| Formula | Space group | Method | Result | experiment |
|---|---|---|---|---|
| mercury dichloride (HgCl₂) | Pnma | r2SCAN+D3 | lattice constant a 12.697 Å; lattice constant b 5.906 Å; lattice constant c 4.304 Å | a = 12.735, b = 5.963, c = 4.325 Å (diffraction, on the paper's own axes) |
| ZrSnS₃ (zirconium tin sulfide) | Pnma | HSE06+D3 | lattice constant a 9.026 Å; lattice constant b 3.688 Å; lattice constant c 13.545 Å | a = 9.188, b = 3.717, c = 13.839 Å (295 K, diffraction, on the paper's own axes) |
| hexagonal iron monogermanide | - | vdW-DF-cx | lattice constant a 4.909 Å; lattice constant c 3.996 Å | a = 5.003 Å (hexagonal, X-ray diffraction) |
| B2 ScIr | Pm-3m | r2SCANh | lattice constant a 3.206 Å | a = 3.205 Å (CsCl type) |
| rock-salt ytterbium monophosphide | - | OFR2 | lattice constant a 5.555 Å | a = 5.555 Å (NaCl type) |
| FeSO4 | Pnma | r2SCANh | lattice constant a 8.704 Å; lattice constant b 6.775 Å; lattice constant c 4.792 Å | a = 8.704, b = 6.801, c = 4.787 Å (293 K, diffraction, on the paper's own axes) |
| rhombohedral tetracesium lead hexabromide | - | optB86b-vdW | lattice constant a 13.594 Å; lattice constant c 17.222 Å | a = 13.719, c = 17.308 Å (trigonal zero-dimensional halide, powder, 298 K, hexagonal setting, synchrotron XRD) |
| delafossite copper(I) ferrite | - | RPBE | lattice constant a 3.104 Å; lattice constant c 17.320 Å | a = 3.04, c = 17.17 Å (3-layer polytype, powder) |
| chalcopyrite zinc silicon diphosphide | I-42d | revTPSS | lattice constant a 5.381 Å; lattice constant c 10.454 Å | a = 5.399, c = 10.45 Å (chalcopyrite, single crystal X-ray diffraction) |
| Pd2ZrGa | Fm-3m | HSEsol | lattice constant a 6.353 Å | a = 6.375 Å (polycrystal, powder XRD) |
| bismuth manganese trioxide (BiMnO₃) | C2/c | PBE+D3 | lattice constant a 9.562 Å; lattice constant b 5.537 Å; lattice constant c 9.702 Å; cell angle β 108.78 degrees | a = 9.541, b = 5.613, c = 9.863 Å (polycrystal, 300 K, neutron powder diffraction, on the paper's own axes) |
| rock-salt ytterbium(II) sulfide | Fm-3m | revPBE | lattice constant a 5.648 Å | a = 5.68 Å |